Computed values

Within r2SCAN0, rock-salt CrN is found to have a spin moment of chromium of 2.48 Bohr magnetons. As measured, CrN (Fm-3m) has an ordered moment of 2.4 μB (for Cr, in the orthorhombic phase below the Néel point, by neutron diffraction).
Within LAK, Na₂ZnGe₂Se₆ (I4/mcm) (cell and ions relaxed in r2SCAN+rVV10) is found to have a calculated energy band gap of 1.92 eV. Experimentally, Na2ZnGe2Se6 (tetragonal) has a band gap of 2.36 eV.
Within DFT-LDA, β-NaFeO2-type ZnGeN₂ is found to have an average volume per atom of 11.0 Å³/atom. Measurements on it find a volume of 11.40 Å³/atom (diffraction).
Within rev-vdW-DF2, rock-salt CaTe (Fm-3m) is found to have a C33 of 92.5 GPa, a C44 of 19.2 GPa and a C66 of 19.2 GPa.
Within PBE0, gurimite (Ba₃V₂O₈) (remark: the highest polar mode's) is found to have a zone-centre transverse optical phonon frequency of 900 cm⁻¹.
chalcopyrite-type ZnGeP₂ (r2SCAN-optimized structure) was studied in r2SCAN with independent particles and HSE06's gap, where absorption reaches 1 per μm (remark: by direct transitions alone, 0.48 eV above the indirect gap), where its calculated opt. band gap equals 2.37 eV. In the lab, it shows a band gap of 2.2 eV.
Within optB88-vdW, Td-WTe₂ is found to have an E_form of -0.07 eV per atom. In experiments on it, the formation enthalpy is -38 kJ/mol (single crystal, 298.15 K, fluorine combustion calorimetry).
Within PBE+D3, BaFeF4 (Cmc21) (remark: in its own antiferromagnetic order) is found to have a magnetization M of 0.00 μB per atom.
Ba₂YInSe₅ (Cmc2₁) was studied in r2SCAN+rVV10, where its E_form equals -1.94 eV per atom.
Within vdW-DF3-opt2, TbMnO3 (Pnma) is found to have an a of 5.852 angstrom, a lattice parameter b of 7.340 angstrom and a unit cell dimension c of 5.235 angstrom. As measured, it has a = 5.293, b = 5.838, c = 7.402 Å (orthorhombic perovskite, Pbnm setting, on the paper's own axes).
millerite (NiS) was studied in rev-vdW-DF2, where its spin moment of nickel equals 0.00 Bohr magnetons. As measured, NiS (B8 (NiAs type), P63/mmc) has an ordered moment of 1.5 μB (for Ni, at 0 K).
Ni₂VGa (Fm-3m) was studied in r2SCAN+rVV10, where its a equals 5.724 angstrom. When it is measured, a = 5.806 Å (diffraction).
Within DFT (r2SCAN), fluorite-type LaH2 (Fm-3m) is found to have an average volume per atom of 15.2 Å³/atom. Experiment gives LaH2 (Fm-3m) a volume of 15.17 Å³/atom (diffraction).
Within BEEF-vdW, monoclinic Cu₂GeS₃ is found to have an a of 6.543 angstrom, a lattice parameter b of 11.423 angstrom, a unit cell dimension c of 6.580 angstrom and a β angle of 108.98 °. As measured, it has a = 6.44, b = 11.32, c = 6.43 Å (on the paper's own axes).
Within MS2, cubic CoO (Fm-3m) is found to have a spin moment of cobalt of 2.37 Bohr magnetons. In the lab, CoO (Fm-3m) shows an ordered moment of 3.8 μB (rock salt, for Co).
Within r2SCANh, A15 Mo3Al (Pm-3n) is found to have an average volume per atom of 15.0 Å³/atom.
orthorhombic K₃SbS₄ was studied in BLYP, where its average volume per atom equals 32.9 Å³/atom. Measurements on it find a volume of 29.12 Å³/atom (diffraction).
hexagonal La2O2S (P-3m1) was studied in DFT (r2SCAN), where its calculated minimum direct band gap equals 3.57 eV.
half-Heusler HfNiSn (F-43m) was studied in DFT (r2SCAN), where its a equals 6.070 angstrom. Measurements on it find a = 6.084 Å (diffraction).
YCu2 (Imma) was studied in HSEsol, where its E_form equals -0.23 eV per atom.
Within BEEF-vdW, LiCu₃TiS₄ (P-43m) is found to have an average volume per atom of 18.9 Å³/atom.
CuAl2-type Fe₂B (r2SCAN-optimized structure) was studied in RPA, where its cohesion energy equals 4.92 eV per atom.
Within G0W0 and the Bethe-Salpeter equation, for the lowest exciton, which may be dark or indirect, KAsSe₂ (Cc) (cell and ions relaxed in r2SCAN+rVV10) (remark: estimated for the indirect exciton, with the direct one at 2.55 eV) is found to have a calculated opt. band gap of 2.46 eV.
Within vdW-DF2, Li₂In₂GeSe₆ (Cc) is found to have an E_form of -0.71 eV per atom.
Within r2SCAN+D3, CaGa₂O₄ (Pna2₁) is found to have a static relative permittivity of 11.7. Experiment gives CaGa2O4 (phase not stated) a static permittivity of 10.6 (ceramic, microwave frequency, sintered at 1275 C).
Within G0W0 from r2SCAN, plus r2SCAN's shift by spin-orbit coupling, Ba3InS4Cl (I4/mcm) (on the r2SCAN+rVV10 structure) is found to have a calculated minimum direct band gap of 4.65 eV.
farringtonite Mg3(PO4)2 (P21/c) was studied in r2SCANh, where its E_form equals -2.88 eV per atom. Experiment gives it a formation enthalpy of -3780.7 kJ/mol (farringtonite, 298 K).
Within rVV10, Tl₄CdI₆ (P4/mnc) is found to have an average volume per atom of 37.9 Å³/atom. In experiments on it, the volume is 37.16 Å³/atom (293 K, diffraction).
Within DFT (r2SCAN), CdSiP₂ (I-42d) is found to have a C44 of 58.4 GPa and a C66 of 54.5 GPa.
CoCO3 (R-3c) was studied in BEEF-vdW (remark: in its own antiferromagnetic order), where its magnetization M equals 0.00 μB per atom.
Within hybrid DFT (HSE06), Cs3Nb2AsSe11 (Cc) is found to have an a of 15.495 angstrom, a lattice parameter b of 14.363 angstrom, a unit cell dimension c of 10.392 angstrom and a β angle of 96.67 °.
CeTe₃ (Cmcm) was studied in DFT (PBE), where its spin moment of cerium equals 0.76 Bohr magnetons.